Simulation summary

Calculations on Hf3SiO8 in Pmm2, no. 25 with BLYP yield an average electron effective mass of 0.55 m0. With DFT (PBEsol), we obtain for SrZrO3 in P4/mbm, no. 127 an energy relative to the Pnma phase of 18.72 meV/atom. Calculations on wurtzite ZnTe in P63mc (-3% uniaxial strain along [0001], other dimensions held) with bond-order (force field) yield a frequency of the lowest Γ-point optical mode (negative values denote imaginary frequencies) of 60.85 1/cm. With r2SCAN+D3(BJ)-ATM+SOC, we obtain for pyrite-type IrO2 (+1% biaxial strain in the (111) plane) (remark: doubtful) a N(E) within ~0.4 eV of EF of 0.583 states/eV per atom. With DFT (PBEsol), we obtain for SrGa2ZrO6 in R32 (on the lattice of SrAl2ZrO6) a calculated Eg of 3.55 eV. Calculations on Ta2RuN3 in P-6, no. 174 with PET-OMat-S (machine-learned potential) yield a frequency of the lowest Γ-point optical mode (negative values denote imaginary frequencies) of -127.7 1/cm. With PET-MAD-S 1.6 (machine-learned potential), we obtain for ordered Sc0.75In0.25N in R-3m, no. 166 (-3% uniaxial strain along [0001]) an E(ε) − E(0) of 11.98 meV/atom and a uniaxial stress σ (positive in tension) of -11.15 GPa. With r2SCAN meta-GGA, we obtain for Ga6AlN7 in C2/m, no. 12 (remark: doubtful) an average electron effective mass of 0.27 m0. Calculations on LaAlO3 in I4/mcm with DFT (PBE) yield a calculated minimum direct band gap of 3.681 eV. Measurements on LaAlO3 (perovskite, R-3c) find a band gap of 5.6 eV. With GFN1-xTB (tight binding), we obtain for a two-dimensional structure of Ti3SnS8 (remark: doubtful: so small a gap may close between the k-points) a calculated Eg of 0.10 eV. With PBE+D3(BJ), we obtain for LaOBiSe2 in P4/nmm, no. 129 (remark: doubtful) a relative permittivity εr (electronic contribution, averaged over directions) of 17.64 and an orientationally averaged refractive index in the long-wavelength limit of 4.200. With DFT (PBEsol), we obtain for ZrSe2 in P42/nmc, no. 137 an atomic volume of 23.3 Å³/atom. Calculations on HfN in P63mc, no. 186 with PET-OMat-S (machine-learned potential) yield an atomic volume of 14.8 Å³/atom. Experimentally, HfN (Fm-3m) has a volume of 11.53 Å³/atom (diffraction). Calculations on Fe3CoMnNi in P4mm, no. 99 (+1.2% shear strain between [001] and [110]) with DFT-LDA (remark: doubtful) yield a N(E) within ~0.2 eV of EF of 1.584 states/eV per atom. With DFT (PBE), we obtain for CdPbS2 in P4/mmm (at 6 GPa) a volumetric change of -8.239 %. Calculations on SrZrNi4P4 in C2/m, no. 12 with SevenNet-l3i5 (machine-learned potential) yield an atomic volume of 14.3 Å³/atom. With MACE-MPA-0 (machine-learned potential), we obtain for Ga2GeSiO7 in Cm, no. 8 an atomic volume of 11.4 Å³/atom. With PET-OMat-S (machine-learned potential), we obtain for LaFe2BiO6 in R32, no. 155 (remark: without LO-TO splitting) a highest optical phonon frequency at Γ of 657 1/cm. With PET-OMat-S (machine-learned potential), we obtain for Li3CuB4C4 in P2/m, no. 10 (-1.5% uniaxial strain along [001]) an atomic volume of 7.9 Å³/atom. Calculations on TiSiO4 in Cmmm, no. 65 (-1% uniaxial strain along [001]) with DFT-LDA yield an E(ε) − E(0) of 1.369 meV/atom and a uniaxial stress σ (positive in tension) of -4.974 GPa. With revPBE, we obtain for Co2PtSi6 in I4/mmm a formation energy per atom of -0.42 eV/atom. With DFT (PBEsol), we obtain for IrPd2NiGe2 in P-4m2, no. 115 (+1.2% uniaxial strain along [100]) an atomic volume of 14.3 Å³/atom. Calculations on LaYAl2O6 in I-42m, no. 121 (at 1.5 GPa) with DFT (PBEsol) yield a hole effective mass mh* harmonically averaged over directions of 1.052 m0. Calculations on ScInO3 in R-3c, no. 167 with SCAN yield a hole effective mass mh* harmonically averaged over directions of 0.814 m0. With r2SCAN meta-GGA, we obtain for YSc2InN4 in R3m, no. 160 (-0.75% biaxial strain in the (0001) plane) a calculated Eg of 1.11 eV. With revPBE, we obtain for V3N5 in Cmcm, no. 63 an atomic volume of 10.9 Å³/atom. With DFT (PBEsol), we obtain for Li2CoCl4 in Cmmm, no. 65 (-4.5% biaxial strain in the (001) plane, other dimensions held) (remark: doubtful: the gap is so narrow that the bands may be crossed or inverted) a calculated Eg of 0.11 eV. With DFT (PBEsol), we obtain for Ge2SiC in Pmm2 (at 12 GPa) a N(E) within ~0.2 eV of EF of 0.136 states/eV per atom. Calculations on h-MgO (-1.6% biaxial strain in the (11-20) plane) with PET-OMat-S (machine-learned potential) yield an E(ε) − E(0) of 3.300 meV/atom and a mean in-plane stress (negative in compression) of -2.900 GPa. With DFT (PBEsol), we obtain for CuH2N in I-4, no. 82 (at 2 GPa) a calculated minimum direct band gap of 0.969 eV. Calculations on Sc2In2AlGaN6 in Cm with HSE06 hybrid DFT yield a calculated Eg of 2.78 eV. With DFT (PBE), we obtain for HfWO5 in I4mm, no. 107 (remark: without LO-TO splitting) a highest optical phonon frequency at Γ of 1002 1/cm.